## HfNbO4 (hafnium niobium oxide) (space group P-4m2), -0.75% [100] uniaxial strain
DFT (PBEsol) results
average volume per atom: 10.5 Å3/atom

## RbK5I6 (rubidium potassium iodide) (space group C2/m)
PBE+D3(BJ) results
remark: without LO-TO splitting
highest-frequency Γ mode without LO–TO splitting: 134 cm⁻¹

## Co2PtPd (space group Pmmm)
DFT (PBE) results
DOS near EF (about ±0.2 eV): 1.115 states/eV per atom
average electron speed at the Fermi level: 3.210 10⁵ m/s
spin polarisation in the vicinity of the Fermi level: -67.74 %
highest spin magnetic moment among all atomic sites: 1.864 Bohr magnetons

## ordered WSe1.5Te0.5 (space group P3m1), P3m1 site ordering, fraction of unlike pairs = 24%
PET-MAD-S 1.6 (machine-learned potential) results
remark: doubtful: it includes the strain energy of another functional's geometry
configurational energy relative to the ordered P3m1 structure containing 6% unlike pairs: -0.196 meV atom⁻¹

## Ru5Rh3 intermetallic (space group Im-3m)
DFT (PBEsol) results
magnetic moment: 0.28 Bohr magnetons per atom

## CoNi2Si6 (cobalt nickel silicide) (space group Immm), (001) in-plane biaxial strain of -1.5%, no out-of-plane cell relaxation
DFT (PBEsol) results
DOS near EF (about ±0.2 eV): 0.126 states/eV per atom

## ScTiO3 (scandium titanium oxide) (space group R-3c), fixed ScYO3 cell
DFT (PBE) results
mean NN distance: 2.108 Å
mean bond length between the Ti site and its 6 nearest neighbours: 2.225 Å

## ordered Ge0.25Si0.75O2 (space group Cmmm), (010) in-plane biaxial strain of -1.5%
rigid-ion Morse (force field) results
lowest ω_opt(Γ) (< 0 if imaginary): 139.8 cm⁻¹

## In2GaAs3 (indium gallium arsenide) (space group Cc)
DFT (PBE) results
mean bond length between the As site and its 4 nearest neighbours: 2.618 Å

## ordered PbS0.2Te0.8 (space group I4/mmm), (001) in-plane biaxial strain of +1.5%
PET-OMat-S (machine-learned potential) results
energy relative to the unstrained structure: 4.548 meV atom⁻¹
mean in-plane stress σ∥ (positive = tensile): 1.372 GPa

## FePtPdNi intermetallic (space group Pmmm), +1% [001] uniaxial strain
optB86b-vdW results
DOS near EF (about ±0.2 eV): 0.916 states/eV per atom
average electron speed at the Fermi level: 2.857 10⁵ m/s
spin polarisation in the vicinity of the Fermi level: -60.02 %
highest spin magnetic moment among all atomic sites: 3.155 Bohr magnetons

## In2Ga3N5 (space group C2), -3% uniaxial strain along [010], other dimensions held
DFT (PBEsol) results
mean NN distance: 1.971 Å
shortest Ga–X distance (X in the first shell): 1.929 Å
longest Ga bond length in the first coordination shell: 1.949 Å

## Sr2HfTiO6 (strontium hafnium titanium oxide) (space group Amm2), -2% [010] uniaxial strain
SevenNet-0 (machine-learned potential) results
energy relative to the unstrained structure: 3.613 meV atom⁻¹
longitudinal stress in uniaxial tension (+) or compression (−): -4.342 GPa

## SnC7 (tin carbide) (space group P-43m)
DFT (PBE) results
bulk modulus B: 265 GPa

## Zn3InScO6 (zinc indium scandium oxide) (space group R3m)
r2SCAN+D3(BJ) results
formation enthalpy: -2.14 eV/atom

## ordered Al0.5In0.5N (space group P3m1)
PET-MAD-S 1.6 (machine-learned potential) results
formation enthalpy: -0.77 eV/atom

## YPtGa intermetallic (space group P-62m)
PET-OMat-S (machine-learned potential) results
formation enthalpy: -1.09 eV/atom

## HfZrS4, sheet, +3% biaxial strain in its plane
PW91 results
calculated band gap Eg: 1.50 eV

## Ti2Mo3Ni intermetallic (space group Cm)
DFT (PBE) results
formation enthalpy: 0.09 eV/atom

## fcc iridium (space group Fm-3m)
DFT (PBE) results
DOS near EF (about ±0.2 eV): 0.961 states/eV per atom
average electron speed at the Fermi level: 7.591 10⁵ m/s
shear modulus (VRH average): 224.5 GPa
Hill-averaged Young's modulus: 554.7 GPa
elastic stiffness constant C11: 589.5 GPa
elastic stiffness constant C12: 229.0 GPa
experiment: shear modulus = 209 GPa (polycrystal, 298 K), Young's modulus = 517 GPa (polycrystal, annealed), C11 = 599.47 GPa (single crystal, 298 K), C12 = 242 GPa (single crystal, 300 K)

## W2PtNi intermetallic (space group Pmmm)
DFT (r2SCAN) results
average volume per atom: 14.3 Å3/atom

## ordered W0.5Mo0.5S2 (space group P-6m2)
PET-OMAD-S+D3(BJ) (machine-learned potential) results
average volume per atom: 16.4 Å3/atom

## face-centered cubic silver
EAM (force field) results
average volume per atom: 17.1 Å3/atom
experiment: volume = 17.05 Å³/atom (293 K, diffraction)

## ordered BaS0.5Te0.5 (space group R-3m), (0001) in-plane biaxial strain of +1.5%, no out-of-plane cell relaxation
DFT (r2SCAN) results
energy relative to the unstrained structure: 3.936 meV atom⁻¹
mean in-plane stress σ∥ (positive = tensile): 1.176 GPa

## Mg5Zn2S7 (magnesium zinc sulfide) (space group Immm)
vdW-DF-cx results
calculated band gap Eg: 0.99 eV

## Ta2W3C2N3 (space group P3m1)
PET-OMAD-S (machine-learned potential) results
bulk modulus B: 353 GPa

## YInAlN3 (yttrium indium aluminum nitride) (space group I4mm)
DFT (r2SCAN) results
calculated band gap Eg: 1.54 eV

## PI3 (phosphorus triiodide) (space group R-3), -0.5% [1-100] uniaxial strain
hybrid DFT (HSE06) results
calculated direct band gap: 2.866 eV

## Ir7Pt intermetallic (space group Cmmm)
DFT (PBEsol) results
DOS near EF (about ±0.2 eV): 0.984 states/eV per atom

## ordered Ge0.4Si0.6 (space group R3m)
GFN1-xTB (tight binding) results
average volume per atom: 22.8 Å3/atom

## ordered Mo0.5W0.5Te2 (space group C2/m)
rev-vdW-DF2 results
formation enthalpy: -0.16 eV/atom

## Hf2CN (space group R-3m)
DFT (PBEsol) results
average volume per atom: 11.8 Å3/atom